First-principles data

* trigonal Zr2SSeTe2 [#156], uniaxial [1-100] strain of +2%, laterally clamped: optB88-vdW (remark: doubtful) density of states within about 0.2 eV of the Fermi level 0.159 states/eV per atom
* Zn2SnGeO6 [R3], +2.4% biaxial strain in the (0001) plane, other dimensions held: GLLB-SC calculated band gap 3.66 eV
* rock-salt NaCl [#225], uniaxially strained by +3% along [111]: PBE+D3 energy relative to the unstrained cell 1.968 meV/atom, uniaxial stress, positive in tension 0.991 GPa
* trigonal W3MoSe6Te2 [#156], +1.5% biaxial strain parallel to (0001): PBE+D3(BJ) lattice constant a 3.383 Å, lattice constant c 25.89 Å, density 8.907 g/cm³, mean distance to the nearest neighbour 2.578 Å, shortest distance from W to its first shell of neighbours 2.548 Å, longest distance from W to its first shell of neighbours 2.715 Å
* trigonal InGaAlSb3 [#156], uniaxially strained by +1.2% along [11-20]: MACE-MPA-0 (machine-learned potential) (remark: without LO-TO splitting) highest zone-center phonon frequency 285 cm-1
* tetragonal TiCo2Ni [#123], at the lattice parameters of FeCo2Ni: LAK (remark: doubtful) net magnetic moment 0.45 μB/atom
* tetragonal Fe2Pd3 [#139]: PET-OMat-S (machine-learned potential) formation energy -0.03 eV/atom
* orthorhombic Pb3ZrTi2O9 [#65], P = 8 GPa: r²SCAN+rVV10 hole mass (harmonic mean over directions) 0.460 m_e
* orthorhombic Cs2Sn2Br3I3 [#65], uniaxially strained by -1.5% along [100]: GGA-PBEsol energy relative to the unstrained cell 1.404 meV/atom, uniaxial stress, positive in tension -0.728 GPa
* TiSi [Cmmm]: GGA-PBE formation energy -0.53 eV/atom; vs experiment: TiSi (orthorhombic, Pnma): formation enthalpy = -39.2 kcal/mol, or -0.85 eV/atom
* trigonal HgMg2S2Se [#156]: GGA-PBEsol elastic constant C13 38.03 GPa, elastic constant C33 84.95 GPa, elastic constant C44 13.58 GPa
* hexagonal Pt4GeSi [#187]: DFT-LDA density of states within about 0.2 eV of the Fermi level 0.446 states/eV per atom
* Nb [Im-3m]: MEAM (force field) volume 18.0 Å³/atom; vs experiment: volume = 18.56 Å³/atom (diffraction)
* chalcopyrite AgAlSe2 [#122]: GGA-PBE calculated smallest direct gap 1.171 eV; vs experiment: band gap = 2.5 eV
* cubic RbPbCl3: r2SCAN meta-GGA volume 36.0 Å³/atom
* orthorhombic GaAl7N8 [#25]: TPSS volume 10.7 Å³/atom
* Y3Si2I [P-3m1]: PET-OMAD-S (machine-learned potential) volume 26.3 Å³/atom
* YCo3B2 [P6/mmm]: MACE-MPA-0 (machine-learned potential) formation energy -0.48 eV/atom
* monoclinic Hg4Zn4S5Se3 [#8]: MACE-MPA-0 (machine-learned potential) bulk modulus 53 GPa
* hexagonal CaLi9Co2 [#191]: GGA-PBEsol volume 17.2 Å³/atom
* Al2ScInN4 [P2/m], +0.8% uniaxial strain along [001]: GGA-PBEsol volume 10.1 Å³/atom
* WS2, sheet: GGA-PBEsol work function 5.59 eV
* rutile HfO2: GGA-PBE volume 12.9 Å³/atom; vs experiment: HfO2 (P21/c): volume = 11.53 Å³/atom (diffraction)
* tetragonal TaW2Nb2 [#139]: GGA-PBE formation energy -0.06 eV/atom
* ScBiAl2O6 [R3]: r2SCAN meta-GGA volume 10.4 Å³/atom
* trigonal MoSeTe [#156]: optB88-vdW (remark: doubtful: it includes the strain energy of another functional's geometry) energy relative to the P-6m2 order with 0% unlike pairs -3.409 meV/atom
* ScInN2 [P3m1], -1% biaxial strain in the (0001) plane: revPBE+D3(BJ)-ATM lowest optical phonon at the zone centre (negative if imaginary) 112.6 cm⁻¹, mean electronic relative permittivity 6.728
* Ga3AsSb2 [I-4m2], -3% biaxial strain in the (001) plane: GGA-PBEsol lattice constant a 4.100 Å, lattice constant c 18.32 Å, density 5.691 g/cm³, mean distance to the nearest neighbour 2.536 Å, shortest distance from Ga to its first shell of neighbours 2.476 Å, longest distance from Ga to its first shell of neighbours 2.600 Å
* orthorhombic NiPtGeSi [#31]: revPBE volume 14.9 Å³/atom
* tetragonal KAuRe2O8 [#82]: revPBE mean electron effective mass 0.72 m_e
* orthorhombic Rb2S3 [#36], +1% biaxial strain parallel to (100): GGA-PBE volume 32.5 Å³/atom; vs experiment: unstrained Rb2S3 (Cmc21): volume = 30.28 Å³/atom (diffraction)
* rhombohedral Ru8GeSi7 [#146]: GGA-PBEsol volume 13.0 Å³/atom